r²SCAN run on cubic Ni2As (Fm-3m, #225), Ag incorporated on the Ni sublattice (AgNi), on 1 of 16 sublattice sites finished: lattice constant a = 5.474 Å, mean distance from the doped site to its 4 nearest neighbours = 2.503 Å, change in volume per atom = 3.013 %
r²SCAN run on tetragonal ScHf4Rh5 (P4/mmm, #123) finished: lattice constant a = 3.264 Å, lattice constant c = 16.10 Å, density = 12.33 g/cm³, mean distance to the nearest neighbour = 2.803 Å, shortest distance between two atoms = 2.780 Å
GGA-PBEsol run on cubic BaSi2, Ce incorporated on the Ba sublattice (CeBa), on 1 of 8 sublattice sites finished: lattice constant a = 6.617 Å, mean distance from the doped site to its 8 nearest neighbours = 3.230 Å, change in volume per atom = -2.061 %
r²SCAN run on MgHf2Ga9 (P4/mmm), Ti substituting for Hf, 1 in 8 finished: lattice constant a = 4.051 Å, lattice constant c = 12.40 Å, mean distance from the doped site to its 12 nearest neighbours = 2.840 Å, change in volume per atom = -0.595 %
r²SCAN run on monoclinic BaIrCu (C2/m, #12), Sr incorporated on the Ba sublattice (SrBa), on 1 of 12 sublattice sites finished: lattice constant a = 11.71 Å, lattice constant b = 4.442 Å, lattice constant c = 6.137 Å, mean distance from the doped site to its 11 nearest neighbours = 3.370 Å, change in volume per atom = -0.655 %
r²SCAN run on tetragonal Co2PtPdSi2 (P4mm, #99) finished: lattice constant a = 3.559 Å, lattice constant c = 5.949 Å
r²SCAN run on cubic TaCr2 (Fd-3m, #227), Pb incorporated on the Cr sublattice (PbCr), on 1 of 16 sublattice sites finished: lattice constant a = 6.965 Å, mean distance from the doped site to its 6 nearest neighbours = 2.643 Å, change in volume per atom = 3.622 %
GGA-PBEsol run on cubic PuGe3 (Pm-3m, #221), Si incorporated on the Ge sublattice (SiGe), doped with 16.7% silicon (remark: not the ground state) finished: lattice constant a = 4.153 Å, mean distance from the doped site to its 12 nearest neighbours = 2.936 Å, change in volume per atom = -2.158 %
HSE06 run on La3SbO7 (Cmcm) finished: lattice constant a = 11.12 Å, lattice constant b = 7.632 Å, lattice constant c = 7.757 Å [experiment: a = 11.13 Å (powder X-ray diffraction, on the paper's own axes)]
r²SCAN run on BeP2 (P41212), Mg substituting for Be, 1 in 16 finished: lattice constant a = 4.829 Å, lattice constant c = 17.27 Å, mean distance from the doped site to its 4 nearest neighbours = 2.437 Å, change in volume per atom = 2.252 %
r²SCAN run on tetragonal MnNi5P (P4/mmm, #123), Pt incorporated on the Ni sublattice (PtNi) (11-fold site), on 1 of 20 sublattice sites finished: lattice constant a = 3.589 Å, lattice constant c = 6.290 Å, mean distance from the doped site to its 2 nearest neighbours = 2.331 Å, change in volume per atom = 1.962 %
r²SCAN run on rhombohedral PdCu6 (R-3m, #166), Pt incorporated on the Cu sublattice (PtCu) (site 3 of 3), on 1 of 24 sublattice sites finished: lattice constant a = 4.090 Å, lattice constant c = 17.65 Å, mean distance from the doped site to its 14 nearest neighbours = 2.707 Å, change in volume per atom = 1.168 %
r²SCAN run on orthorhombic Zr5Ti5Ge6 (Amm2, #38) finished: lattice constant a = 5.365 Å, lattice constant b = 13.45 Å, lattice constant c = 7.890 Å
GGA-PBEsol run on SrSc4Zn5, (110)-cut slab, thickness ≈ 7 Å, indices referred to the ordered cell finished: lattice constant a = 4.788 Å, lattice constant b = 17.03 Å, mean distance to the nearest neighbour = 2.842 Å, height between the outermost atoms = 6.150 Å
r²SCAN run on tetragonal NbNiAl2 (I-4m2, #119) finished: lattice constant a = 3.784 Å, lattice constant c = 8.116 Å, density = 5.873 g/cm³, mean distance to the nearest neighbour = 2.676 Å, shortest distance between two atoms = 2.676 Å
r²SCAN run on tetragonal ThIrSi3 (I4mm, #107) finished: lattice constant a = 4.268 Å, lattice constant c = 9.719 Å